First-principles data

DFT-PBEsol run on ordered Sc0.5Al0.5N [P4/mmm], (110) biaxial strain, ε = -1.6% finished: cell volume per atom = 9.7 Å³/atom
DFT-PBEsol run on MoTiN2 [P6_3/mmc] finished: cell volume per atom = 9.6 Å³/atom
rev-vdW-DF2 run on ordered MoSe0.5Te1.5 [P-6m2] finished: cell volume per atom = 24.3 Å³/atom
MACE-MPA-0 (machine-learned potential) run on Pt2Y2PSb [R3m] finished: cell volume per atom = 22.4 Å³/atom
DFT-r2SCAN run on Hf2Zr2NbN5 [R3m], -4.5% biaxial strain in the (0001) plane finished: cell volume per atom = 11.0 Å³/atom
PBE+D3(BJ) run on rock-salt LaS finished: cell volume per atom = 24.6 Å³/atom; vs lab value: volume 25.08 Å³/atom (diffraction)
GFN1-xTB (tight binding) run on NiCo3Si8 [I4/mmm], uniaxially strained by +0.75% along [110] finished: cell volume per atom = 13.9 Å³/atom
DFT-r2SCAN run on ordered Hf0.5Ti0.5O2 [I4_1md], under an applied pressure of 15 GPa finished: cell volume per atom = 10.8 Å³/atom
MACE-MPA-0 (machine-learned potential) run on ZrSiC2 [P6_3mc] finished: cell volume per atom = 13.3 Å³/atom
DFT-PBEsol run on LuH3O3 [P6_3] finished: cell volume per atom = 8.0 Å³/atom
DFT-PBEsol run on Zr3N4 [Fd-3m] finished: cell volume per atom = 13.4 Å³/atom; vs lab value: Zr3N4 (I-43d): volume 10.94 Å³/atom (diffraction)
PET-OMAD-S+D3(BJ) (machine-learned potential) run on InB5N6 [P-62m], under an applied pressure of 4 GPa finished: cell volume per atom = 9.2 Å³/atom
vdW-DF run on InLa3 [P6_3/mmc], (10-10) biaxial strain, ε = -2.4% finished: cell volume per atom = 34.2 Å³/atom; vs lab value: unstrained InLa3 (Pm-3m): volume 32.88 Å³/atom (diffraction)
revPBE run on Pt2CoFe [Fm-3m] (remark: not the ground state) finished: cell volume per atom = 14.4 Å³/atom
revTPSS run on Ti3Al5 [P4/mmm] finished: cell volume per atom = 15.6 Å³/atom
MACE-MPA-0 (machine-learned potential) run on ordered In0.75Ga0.25N [Pm], uniaxially strained by +1% along [010] finished: cell volume per atom = 15.0 Å³/atom
SCAN run on cooperite (PtS) finished: cell volume per atom = 18.2 Å³/atom; vs lab value: volume 18.36 Å³/atom (diffraction)
PBE+D3(BJ) run on Ga4Te2SeS [P3m1], (0001) biaxial strain, ε = +2.4% finished: cell volume per atom = 27.2 Å³/atom
DFT-PBE run on NiAs-type TiS, uniaxially strained by +3% along [11-20] finished: cell volume per atom = 15.1 Å³/atom; vs lab value: unstrained TiS (P63/mmc): volume 15.18 Å³/atom (diffraction)
DFT-PBEsol run on SnCdO3 [C2/m], (001) biaxial strain, ε = -1.2% finished: cell volume per atom = 13.9 Å³/atom
PET-MAD-S 1.6 (machine-learned potential) run on ordered Sn0.5Si0.5O2 [C2], under an applied pressure of 3 GPa finished: cell volume per atom = 15.8 Å³/atom
DFT-PBE run on Na2S [P6_3/mmc] finished: cell volume per atom = 20.8 Å³/atom; vs lab value: Na2S (Fm-3m): volume 23.39 Å³/atom (diffraction)
DFT-PBEsol run on FeBiLaScO6 [R3] (remark: not the ground state) finished: cell volume per atom = 12.8 Å³/atom
MACE-MPA-0 (machine-learned potential) run on Zr2BiNaO6 [R3], under an applied pressure of 4 GPa finished: cell volume per atom = 13.8 Å³/atom